First-principles data

| compound | space group | case | functional | remark | result | measured |
|---|---|---|---|---|---|---|
| PbFI | - | 2D form, both in-plane lattice constants changed by +1.5% | PBEsol | - | energy difference ΔE with respect to the unstrained lattice 1.696 meV/atom; mean in-plane 2D stress (positive = tensile) 0.843 N/m | - |
| Zr2VSe6 | - | sheet | BLYP | - | DOS within ~0.2 eV of E_F 0.563 states/eV per atom; spin polarization P close to the Fermi level 85.14 %; max. atomic spin moment m_s 1.203 μ_B | - |
| rhombohedral Al2AsSb | R3m, no. 160 | +3% axial strain in the [11-20] direction | GW (G0W0 from PBE) | - | calculated direct gap E_g,dir 0.901 eV | - |
| monoclinic Ni3GeSi2 | P21/m, no. 11 | - | PBEsol | - | lattice parameter a 5.705 Å; cell length b 3.147 Å; unit-cell edge length c 7.921 Å; D_calc 7.126 g/cc; nearest-neighbor distance averaged over all atoms 2.340 Å; interaxial angle β in the conventional cell 92.32 ° | - |
| rhombohedral Hf2ZrNbO8 | R3m, no. 160 | - | r2SCAN+D3(BJ)-ATM | doubtful | DOS within ~0.4 eV of E_F 0.328 states/eV per atom | - |
| orthorhombic silver antimony sulfide | Pmmm, no. 47 | - | PW91 | doubtful: it includes the strain energy of another functional's geometry | enthalpy of formation -0.02 eV/atom | AgSbS2 (phase not stated): formation enthalpy = -103 kJ/mol (298 K, EMF) |
| tetragonal ScNbPb4 | I422, no. 97 | - | PET-OMat-S (machine-learned potential) | - | V/N 26.1 Å³ per atom | - |
| monoclinic PbCd5S3Se3 | Cm, no. 8 | - | HSE06@PBE | - | calculated band gap 1.51 eV | - |
| tetragonal zirconium trialuminide | - | (001) biaxial strain, ε = -2% | SevenNet-l3i5 (machine-learned potential) | - | V/N 17.1 Å³ per atom | unstrained ZrAl3 (I4/mmm): volume = 17.34 Å³/atom (diffraction) |
| monoclinic Ta2NbCrV2C4 | Pm, no. 6 | - | PBE | - | D_calc 9.519 g/cc; nearest-neighbor distance averaged over all atoms 2.074 Å; lattice parameter a 5.268 Å; cell length b 3.046 Å; unit-cell edge length c 7.343 Å; interaxial angle β in the conventional cell 103.5 ° | - |
| orthorhombic LaAsTe | Pnma, no. 62 | under biaxial strain of +3.6% in the (001) plane, other dimensions fixed | PET-OMat-S (machine-learned potential) | - | energy difference ΔE with respect to the unstrained lattice 30.70 meV/atom; average in-plane normal stress (+ tensile, − compressive) 4.301 GPa | - |
| rhombohedral Be3CdS3Se | R3m, no. 160 | constrained to the Be3ZnS3Se lattice | PBEsol | - | lowest zone-center optical phonon frequency (negative if imaginary) 31.26 cm-1; one-third of the trace of the high-frequency dielectric tensor 6.228; directionally averaged long-wavelength refractive index 2.495 | - |